Computed values

[GFN1-xTB (tight binding)] Al1 As1, uniaxially strained by -1.5% along [110]: volume = 22 Å³ per atom [lab value: unstrained Al1 As1 (F-43m): volume 22.67 Å³/atom (diffraction)]